First-principles data

Mo4Ni3Si5 (Amm2, no. 38) by r²SCAN => volume per atom 12.3 Å³/atom
2H-niobium diselenide by r²SCAN => volume per atom 23.7 Å³/atom; vs expt.: volume = 21.44 Å³/atom (diffraction)
O6SSr3 (Ccce, no. 68) by r2SCAN+rVV10 => volume per atom 14.7 Å³/atom
Gd2MoO5 (Cm) by r²SCAN => volume per atom 13.6 Å³/atom
SrCO3 (P63/mmc) by r²SCAN => volume per atom 17.2 Å³/atom; vs expt.: SrCO3 (Pnma): volume = 12.84 Å³/atom (diffraction)
BiGaS5Ti (P2_1/m, no. 11) by r2SCAN+rVV10 => volume per atom 23.1 Å³/atom
ReSiZr (Pnma, no. 62) by r²SCAN => volume per atom 16.4 Å³/atom
BrGdI (R3m, no. 160) by r2SCAN+rVV10 => volume per atom 33.1 Å³/atom